First-principles data

MgGeN2 in No. 156 | LDA | GH 70.97 GPa | modulus of elasticity (Hill average) 181.8 GPa | single-crystal elastic constant C11 250.8 GPa | single-crystal elastic constant C12 97.16 GPa | single-crystal elastic constant C13 66.04 GPa
Hf4C3N in No. 221 | PET-OMat-S (machine-learned potential) | GH 183.8 GPa | modulus of elasticity (Hill average) 441.5 GPa | single-crystal elastic constant C11 523.3 GPa | single-crystal elastic constant C12 107.5 GPa | single-crystal elastic constant C44 169.3 GPa
ordered In0.5Al0.5P0.5Sb0.5 in No. 115 | MACE-MPA-0 (machine-learned potential) | GH 25.68 GPa | modulus of elasticity (Hill average) 67.12 GPa | single-crystal elastic constant C11 96.47 GPa | single-crystal elastic constant C12 28.90 GPa | single-crystal elastic constant C13 46.74 GPa | single-crystal elastic constant C33 84.39 GPa
Al6P4SbAs in Cm | GFN1-xTB (tight binding) | GH 32.92 GPa | modulus of elasticity (Hill average) 85.32 GPa | Poisson's ratio νH in the Hill approximation 0.296 | empirical Vickers hardness estimate 4.971 GPa | vL (polycrystal) 6.091 km s⁻¹ | isotropic aggregate VS 3.279 km s⁻¹
zinc-blende MgSe in F-43m | r2SCAN+D4 | GH 17.71 GPa | modulus of elasticity (Hill average) 47.66 GPa | single-crystal elastic constant C11 64.40 GPa | single-crystal elastic constant C12 44.75 GPa | single-crystal elastic constant C44 26.27 GPa
MoMnN2 in No. 187 | MACE-MPA-0 (machine-learned potential) (remark: not the ground state) | GH 169.1 GPa | modulus of elasticity (Hill average) 418.8 GPa | single-crystal elastic constant C11 480.9 GPa | single-crystal elastic constant C12 142.9 GPa | single-crystal elastic constant C13 133.2 GPa | single-crystal elastic constant C33 636.8 GPa
LaH2F in P6/mmm | WC | GH 18.59 GPa | modulus of elasticity (Hill average) 50.35 GPa | single-crystal elastic constant C11 105.2 GPa | single-crystal elastic constant C12 28.26 GPa | single-crystal elastic constant C13 7.94 GPa
hexagonal diamond Si | PET-MAD-S 1.6 (machine-learned potential) | GH 55.53 GPa | modulus of elasticity (Hill average) 137.4 GPa | single-crystal elastic constant C11 166.6 GPa | single-crystal elastic constant C12 53.71 GPa | single-crystal elastic constant C13 36.86 GPa | single-crystal elastic constant C33 197.3 GPa [measured: Si (Fd-3m): shear modulus = 65 GPa (single crystal, approximate), Young's modulus = 160 GPa (300 K, nominal value)]
PtSr2O2S2 in No. 139 | MACE-MPA-0 (machine-learned potential) | GH 24.91 GPa | modulus of elasticity (Hill average) 66.73 GPa | single-crystal elastic constant C11 121.7 GPa | single-crystal elastic constant C12 95.37 GPa | single-crystal elastic constant C13 29.12 GPa | single-crystal elastic constant C33 99.34 GPa
ordered Hf0.5Zr0.5NF in No. 115 | PET-MAD-S 1.6 (machine-learned potential) | GH 72.90 GPa | modulus of elasticity (Hill average) 197.2 GPa | single-crystal elastic constant C11 319.0 GPa | single-crystal elastic constant C12 243.2 GPa | single-crystal elastic constant C13 106.9 GPa | single-crystal elastic constant C33 453.5 GPa
Ni2Fe2Mn in No. 123 | PET-OMat-S (machine-learned potential) | GH 82.62 GPa | modulus of elasticity (Hill average) 207.2 GPa | single-crystal elastic constant C11 276.3 GPa | single-crystal elastic constant C12 2.46 GPa | single-crystal elastic constant C13 123.2 GPa | single-crystal elastic constant C33 243.1 GPa
cubic CdTe in No. 216, in the unit cell of HgTe | PBE+D3(BJ) | GH 12.75 GPa | modulus of elasticity (Hill average) 34.22 GPa | single-crystal elastic constant C44 17.77 GPa | isotropic aggregate VS 1.519 km s⁻¹ | Debye temperature (elastic) 153.7 K [measured: unstrained CdTe (F-43m): shear modulus = 14.2 GPa, Young's modulus = 35.9 GPa (ceramic, 298 K, hot pressed), C44 = 20.18 GPa (293 K); unstrained CdTe (cubic, F-43m): Debye temperature = 162 K (300 K); unstrained CdTe (zincblende, F-43m): transverse speed of sound = 1.7 km/s (300 K)]
WTa2Si3C6 in No. 156 | PET-OMAD-S (machine-learned potential) | GH 81.50 GPa | modulus of elasticity (Hill average) 216.9 GPa | single-crystal elastic constant C11 354.2 GPa | single-crystal elastic constant C12 121.2 GPa | single-crystal elastic constant C13 148.8 GPa | single-crystal elastic constant C33 380.3 GPa
InSn3Ni3 in No. 8 | SevenNet-0 (machine-learned potential) | GH 21.05 GPa | modulus of elasticity (Hill average) 58.95 GPa
CaMgCl2Br2 in No. 8 | PET-OMat-S+D3(BJ) (machine-learned potential) | GH 9.71 GPa | modulus of elasticity (Hill average) 24.77 GPa
ZrGeO4 in No. 13 | rigid-ion Morse (force field) | GH 59.68 GPa | modulus of elasticity (Hill average) 163.2 GPa | Poisson's ratio νH in the Hill approximation 0.367 | vL (polycrystal) 7.419 km s⁻¹ | isotropic aggregate VS 3.399 km s⁻¹ | Debye temperature (elastic) 495.3 K
wurtzite GaN in No. 186 | PBEsol | GH 108.2 GPa | modulus of elasticity (Hill average) 272.4 GPa | single-crystal elastic constant C11 345.9 GPa | single-crystal elastic constant C12 127.1 GPa | single-crystal elastic constant C13 91.56 GPa [measured: shear modulus = 118 GPa, Young's modulus = 305 GPa (hexagonal, Voigt average of measured single-crystal stiffnesses), C11 = 390 GPa (single crystal, 300 K), C12 = 145 GPa (wurtzite, single crystal, bulk), C13 = 110 GPa (wurtzite, 298 K)]
Al2YLuO6 in No. 44 | MACE-MPA-0+D3(BJ) (machine-learned potential) | GH 88.59 GPa | modulus of elasticity (Hill average) 229.7 GPa | Poisson's ratio νH in the Hill approximation 0.297 | vL (polycrystal) 6.682 km s⁻¹ | isotropic aggregate VS 3.593 km s⁻¹ | Debye temperature (elastic) 554.1 K
Mg2RbAsSe in No. 119 | MACE-MPA-0 (machine-learned potential) | GH 6.31 GPa | modulus of elasticity (Hill average) 17.73 GPa | single-crystal elastic constant C11 48.68 GPa | single-crystal elastic constant C12 27.97 GPa | single-crystal elastic constant C13 18.09 GPa | single-crystal elastic constant C33 56.09 GPa
TiZr2WSi4 in No. 6 | SevenNet-0 (machine-learned potential) | GH 50.62 GPa | modulus of elasticity (Hill average) 136.1 GPa
wurtzite InAs in P63mc | GFN1-xTB (tight binding) | GH 14.65 GPa | modulus of elasticity (Hill average) 40.26 GPa | single-crystal elastic constant C11 73.63 GPa | single-crystal elastic constant C12 44.37 GPa | single-crystal elastic constant C13 37.96 GPa | single-crystal elastic constant C33 90.76 GPa [measured: InAs (F-43m): Young's modulus = 74 GPa; InAs (zincblende, F-43m): shear modulus = 31.4 GPa (isotropic polycrystal average)]
SnCdS2 in No. 160 | PET-OMAD-S+D3(BJ) (machine-learned potential) | GH 11.34 GPa | modulus of elasticity (Hill average) 30.48 GPa | single-crystal elastic constant C11 50.01 GPa | single-crystal elastic constant C12 26.36 GPa | single-crystal elastic constant C13 23.75 GPa | single-crystal elastic constant C33 45.68 GPa
CdS in No. 63, in the unit cell of MnS | PBEsol | GH 20.74 GPa | modulus of elasticity (Hill average) 58.04 GPa | Poisson's ratio νH in the Hill approximation 0.400 | vL (polycrystal) 4.467 km s⁻¹ | isotropic aggregate VS 1.827 km s⁻¹ | Debye temperature (elastic) 229.5 K [measured: unstrained CdS (P63mc): Young's modulus = 45 GPa, longitudinal speed of sound = 4.5 km/s (300 K), Debye temperature = 215 K (from elastic constants, low-temperature limit, T = 0); unstrained CdS (hexagonal, P63mc): shear modulus = 15 GPa (polycrystal, 293 K), Poisson's ratio = 0.38 (293 K, polycrystal average from single-crystal data); unstrained CdS (hexagonal, class 6mm, P63mc): transverse speed of sound = 1.8 km/s (piezoelectrically stiffened shear mode v4D)]
Cu in No. 225 | MACE-MPA-0 (machine-learned potential) | GH 45.75 GPa | modulus of elasticity (Hill average) 122.9 GPa | single-crystal elastic constant C11 157.6 GPa | single-crystal elastic constant C12 117.4 GPa | single-crystal elastic constant C44 78.56 GPa [measured: shear modulus = 48.3 GPa (293 K, isotropic aggregate), Young's modulus = 124 GPa (fcc), C11 = 176.2 GPa (0 K, adiabatic), C12 = 122.5 GPa (fcc, single crystal, listed beside 0 K calculations), C44 = 75.3 GPa (cubic, single crystal, 298 K, adiabatic)]
TiTaGeSi3 in C222 | PET-OMat-S (machine-learned potential) | GH 107.7 GPa | modulus of elasticity (Hill average) 261.4 GPa | Poisson's ratio νH in the Hill approximation 0.214 | vL (polycrystal) 6.432 km s⁻¹ | isotropic aggregate VS 3.879 km s⁻¹ | Debye temperature (elastic) 518.7 K
NiCo6Fe7 in No. 10 | MEAM (force field) | GH 75.56 GPa | modulus of elasticity (Hill average) 202.5 GPa
SrCdPCl in Pmm2 | PET-OMat-S (machine-learned potential) | GH 14.26 GPa | modulus of elasticity (Hill average) 37.37 GPa | Poisson's ratio νH in the Hill approximation 0.310 | vL (polycrystal) 3.571 km s⁻¹ | isotropic aggregate VS 1.872 km s⁻¹ | Debye temperature (elastic) 207.3 K
FeOCl-type ZrNBr | MACE-MPA-0+D3(BJ) (machine-learned potential) | GH 28.01 GPa | modulus of elasticity (Hill average) 69.68 GPa | Poisson's ratio νH in the Hill approximation 0.244
BiInGa2O6 in R3 | MACE-MPA-0+D3(BJ) (machine-learned potential) | GH 63.89 GPa | modulus of elasticity (Hill average) 167.4 GPa | single-crystal elastic constant C11 272.1 GPa | single-crystal elastic constant C12 138.8 GPa | single-crystal elastic constant C13 82.80 GPa | single-crystal elastic constant C33 201.2 GPa
FePd in No. 123, in the unit cell of NiFe | EAM (force field) | GH 69.30 GPa | modulus of elasticity (Hill average) 194.3 GPa | single-crystal elastic constant C11 499.7 GPa | single-crystal elastic constant C12 178.8 GPa | single-crystal elastic constant C13 310.2 GPa | single-crystal elastic constant C33 375.9 GPa
Al2GaSb3 in No. 156 | PBEsol | GH 29.53 GPa | modulus of elasticity (Hill average) 74.75 GPa | single-crystal elastic constant C11 97.76 GPa | single-crystal elastic constant C12 33.74 GPa | single-crystal elastic constant C13 28.09 GPa
beta-Mg3As2 | PET-OMat-S (machine-learned potential) | GH 21.80 GPa | modulus of elasticity (Hill average) 57.52 GPa | single-crystal elastic constant C11 98.43 GPa | single-crystal elastic constant C12 44.97 GPa | single-crystal elastic constant C13 29.81 GPa | single-crystal elastic constant C33 78.25 GPa